DFT results

| Compound | Symmetry | Case | Method | Remark | Result | experiment |
|---|---|---|---|---|---|---|
| hexagonal Ti4HgPbC2 | P-6m2 | - | PBEsol | - | theoretical band gap 0.00 eV | - |
| trigonal Ga2AlB3N6 | P3m1 | - | r2SCAN+rVV10 | - | density of states within about 0.4 eV of the Fermi level 0.239 states/eV per atom | - |
| GeSi2 | C2/m | +3.6% uniaxial strain along [100] | PBEsol | without LO-TO splitting | top optical phonon 476 cm⁻¹ | - |
| NaCl-type AgCl | - | +2% biaxial strain in the (001) plane | LDA | - | volume 19.6 Å³ per atom | unstrained AgCl (Fm-3m): volume = 21.33 Å³/atom (diffraction) |
| tetragonal ordered Hf0.5Zr0.5GeO4 | I-4m2 | -3% biaxial strain in the (001) plane | PBEsol | - | lattice constant a 6.477 Å; lattice constant c 6.388 Å; density 6.728 g/cm³; mean distance to the nearest neighbour 1.790 Å; shortest distance from Ge to its first shell of neighbours 1.738 Å; longest distance from Ge to its first shell of neighbours 1.739 Å | - |
| Al4P2AsSb | Cm | +1.5% uniaxial strain along [010] | GFN1-xTB (tight binding) | - | energy relative to the unstrained cell 1.276 meV/atom; uniaxial stress, positive in tension 1.179 GPa | - |
| HgBi3 | I4/mmm | - | WC | doubtful: it includes the strain energy of another functional's geometry | energy of formation 0.09 eV per atom | - |
| BaPbF4 | P4/nmm | - | optB88-vdW | doubtful | hole mass (harmonic mean over directions) 4.067 m_e | - |